Simulation summary

With DFT-PBEsol, we obtain for NaNi2AlO6 [C2/m] a formation enthalpy of -1.57 eV atom⁻¹.

With DFT-r2SCAN, we obtain for Ca2Pd7Zn10 [R3m] a formation enthalpy of -0.52 eV atom⁻¹.

Calculations on BiAl4Se5 [P1] with DFT-HSE06 yield a calculated E_g of 1.54 eV.

With GW (G0W0 from r2SCAN), we obtain for wolframite-type InNbO4 a calculated E_g of 5.06 eV.

Calculations on Ba2NiTeO6 [Fm-3m] with r2SCAN+U yield a ρ_calc of 6.91 g/cc.

Calculations on Y4Cu3Ge5 [P-6m2] with DFT-r2SCAN yield a net magnetic moment μ of 0.00 μB per atom.

Calculations on CoNi5Ir [Cmcm] with DFT-r2SCAN yield a formation enthalpy of 0.03 eV atom⁻¹.

Calculations on Na2MgC4 [P42/nmc] with DFT-r2SCAN yield a high-frequency dielectric constant ε_∞ (r2SCAN) of 2.75.

Calculations on MnO2 [C2/m] with r2SCAN+U (remark: the magnetic order is undecided) yield a largest site-resolved magnetic moment of 2.71 Bohr magnetons, a saturation magnetization of 0.58 T and an energy gain of the FM state over the most stable alternative spin configuration of -3 meV per magnetic atom. In the lab, MnO2 (P42/mnm) shows an ordered moment of 2.34 μB (for Mn).

With DFT-r2SCAN, we obtain for Lu4In2O [I4/mmm] a ρ_calc of 9.67 g/cc, an atomisation energy per atom of 4.77 eV atom⁻¹ and a DOS at E_F of 0.13 per eV per atom.

Calculations on Mn7O8 [Fm-3m] with PBE+U yield a net magnetic moment μ of 0.20 μB per atom.

Calculations on Co2Mn3CrO8 [R-3m] with DFT-r2SCAN yield a formation enthalpy of -1.89 eV atom⁻¹.